{"compound": "(210) A15 PtV3 surface", "space_group": "Pm-3n", "method": "r2SCAN", "surface energy [J/m2]": 2.71}
{"compound": "Co3FeNi3", "space_group": "P6_3/m", "method": "r2SCAN", "theoretical band gap [eV]": 0.00}
{"compound": "KTaB2O6", "space_group": "Pmn21", "system": "(010) surface", "method": "r2SCAN", "surface energy [J/m2]": 0.50}
{"compound": "MgN5Zr4", "space_group": "I4/m", "system": "wavelength: 633, thickness: 10", "method": "r2SCAN", "contrast of the reflectance between polarisations at 633 nm [points]": 18}
{"compound": "BiZrO4", "space_group": "P2/c", "method": "r2SCAN", "volume [Å³/atom]": 13.7}
{"compound": "(110) α-SV3 surface", "method": "r2SCAN", "work function [eV]": 3.49}
{"compound": "Li2GeO3 (lithium metagermanate)", "space_group": "Cmc2_1", "system": "temperature: 300", "method": "HSE06", "lattice thermal conductivity in its best direction at 300 K by the Boltzmann equation in HSE06 [W/(m K)]": 14.32, "mean lattice thermal conductivity with one isotope of each element at 300 K by the Boltzmann equation in HSE06 [W/(m K)]": 11.08, "share of the heat-carrying phonons' scattering that is by four-phonon collisions at 300 K by the Boltzmann equation in HSE06 [%]": 6.7, "free path beyond which half of the heat is carried at 300 K by the Boltzmann equation in HSE06 [nm]": 45.1, "lattice thermal conductivity along a at 300 K by the Boltzmann equation in HSE06 [W/(m K)]": 8.03, "lattice thermal conductivity along b at 300 K by the Boltzmann equation in HSE06 [W/(m K)]": 10.18}
{"compound": "NbW4", "space_group": "C2/m", "method": "r2SCAN", "ratio of the second-greatest to the greatest of the three principal plasma energies": 1, "share of sunlight that a flat surface absorbs [%]": 36, "transmittance of daylight through a film 10 nm thick [%]": 20, "plasmonic quality −ε1/ε2 at 350 nm": 0.00, "reflectance at 350 nm [%]": 49, "contrast of the reflectance between polarisations at 350 nm [points]": 0}
{"compound": "LuMoO4", "space_group": "P-1", "system": "temperature: 300", "method": "Boltzmann equation in r2SCAN", "mean lattice thermal conductivity in r2SCAN at 300 K [W/(m K)]": 7.75, "lattice thermal conductivity in its worst direction at 300 K by the Boltzmann equation in r2SCAN [W/(m K)]": 5.56, "ratio of the best direction's lattice thermal conductivity to the worst's at 300 K by the Boltzmann equation in r2SCAN": 1.76, "mean width of the phonons, as a share of their frequency, at 300 K by the Boltzmann equation in r2SCAN [%]": 1.60, "share of the lattice thermal conductivity that is tunnelling between modes at 300 K by the Boltzmann equation in r2SCAN [%]": 3.18}
{"compound": "La2PdCu3", "space_group": "Fmmm", "method": "r2SCAN with the coupling to phonons", "Sommerfeld coefficient γ in r2SCAN, with any correction for spin-orbit coupling [mJ/(mol K²)]": 17.56}
{"compound": "Heusler Fe2MnSi", "method": "r2SCAN", "formation energy [eV/atom]": -0.18}
{"compound": "PrTe2Tl", "space_group": "R-3m", "method": "Boltzmann equation in the hybrid HSE06", "share of the lattice thermal conductivity that is tunnelling between modes at 300 K by the Boltzmann equation in HSE06 [%]": 8.57, "ratio of the best direction's lattice thermal conductivity to the worst's at 300 K by the Boltzmann equation in HSE06": 1.44, "lattice thermal conductivity in its worst direction at 300 K by the Boltzmann equation in HSE06 [W/(m K)]": 0.64, "mean width of the phonons, as a share of their frequency, at 300 K by the Boltzmann equation in HSE06 [%]": 4.38, "mean lattice thermal conductivity in HSE06 at 300 K [W/(m K)]": 0.832}
{"compound": "Ba2Pd7", "space_group": "R-3m", "method": "anisotropic Eliashberg theory in r2SCAN", "superconducting temperature by anisotropic Eliashberg theory in r2SCAN, with any correction for spin-orbit coupling [K]": 0.1}
{"compound": "monoclinic zirconium molybdate", "space_group": "C2/c", "method": "HSE06", "formation energy [eV/atom]": -2.35}
{"compound": "Cd2MgTe3", "space_group": "Cc", "method": "r2SCAN+rVV10", "density [g/cm³]": 5.11, "energy above competing phases [meV/atom]": 1, "cohesive energy [eV/atom]": 2.67}
{"compound": "AlNbZn2", "space_group": "P4/mmm", "method": "r2SCAN", "volume [Å³/atom]": 15.0}
{"compound": "As2SSe2", "space_group": "C2/m", "method": "r2SCAN with independent particles and HSE06's gap, where absorption reaches 1 per μm", "remark": "by direct transitions alone, 0.11 eV above the indirect gap", "photon energy at which absorption reaches 1 per μm [eV]": 1.22}
{"compound": "B20 iron germanide", "method": "r2SCAN", "density [g/cm³]": 8.10, "energy above competing phases [meV/atom]": 164, "cohesive energy [eV/atom]": 4.16, "states at Fermi level [per eV per atom]": 0.30}
{"compound": "CaGeN", "space_group": "P-3m1", "method": "r2SCAN", "formation energy [eV/atom]": -0.76}
{"compound": "BaBiFSe2", "space_group": "P4/nmm", "method": "optB86b-vdW", "magnetic moment [μB/atom]": 0.00}
{"compound": "Bi4SeY5", "space_group": "R-3m", "method": "r2SCAN+rVV10", "bulk modulus [GPa]": 64}
{"compound": "Li2Ni5Si", "space_group": "P4/mmm", "method": "r2SCAN", "shear modulus [GPa]": 52, "Young's modulus [GPa]": 132}
{"compound": "YInO3 (yttrium indium oxide)", "space_group": "Ibca", "measured": "YInO3 (P63cm): band gap 3.8 eV (powder, diffuse reflectance edge)", "method": "r2SCAN", "theoretical band gap [eV]": 2.71}
{"compound": "(010) AsSe4Tl3 surface", "space_group": "Pnma", "method": "r2SCAN", "surface energy [J/m2]": 0.13}
{"compound": "Sn2O3 (tin sesquioxide)", "space_group": "R-3", "method": "ensemble Monte Carlo (on r2SCAN's valleys corrected by HSE06)", "electron mobility along the field by Monte Carlo [cm²/(V s)]": 100, "mean energy of electrons at 300 kV/cm [eV]": 0.086, "mean velocity of electrons over their first 50 nm at 300 kV/cm [10⁷ cm/s]": 1.09, "drift velocity of electrons at 300 kV/cm [10⁷ cm/s]": 1.12}
{"compound": "Li3Sc2", "space_group": "I4/mmm", "method": "r2SCAN", "magnetic moment [μB/atom]": 0.00}
{"compound": "Cu2HgS3SiTe", "space_group": "Cm", "method": "strained cells' levels (r2SCAN, without spin-orbit coupling)", "electrons' deformation potential [eV]": 4.2}
{"compound": "(010) GeSe4Sr2 surface", "space_group": "Ama2", "method": "r2SCAN", "surface energy [J/m2]": 0.44}
{"compound": "Ba3MnTa2O9 (barium manganese tantalate)", "space_group": "P-3m1", "method": "r2SCAN", "shear modulus [GPa]": 78, "Young's modulus [GPa]": 200}
{"compound": "Ba2FeO5Y", "space_group": "P2_1/c", "method": "PBEsol+DMFT at 600 K with no U on the anions", "photon energy at which an insulator's absorption reaches 5 per μm by DMFT [eV]": 3.9, "absorption coefficient at 633 nm by DMFT [per μm]": 0.0, "reflectance at 633 nm by DMFT [%]": 13, "gap of the paramagnet in DMFT's optics [eV]": 2.6, "solar absorptance of an insulator's 200 nm film by DMFT [%]": 3}
{"compound": "Zr4CuGe", "space_group": "I422", "method": "r2SCAN", "density [g/cm³]": 7.06, "energy above competing phases [meV/atom]": 28, "cohesive energy [eV/atom]": 5.53, "states at Fermi level [per eV per atom]": 1.22}
{"compound": "ordered Hf0.375Zr0.625N", "space_group": "R-3m", "method": "r2SCAN", "share of the positive part of the expansion at 300 K that modes with a negative Grüneisen parameter cancel, by r2SCAN [%]": 0.00, "mean linear thermal expansion at 300 K in the full quasi-harmonic approximation by r2SCAN [10⁻⁶/K]": 7.0, "thermal pressure coefficient from 300 to 1000 K by r2SCAN [MPa/K]": 6.26}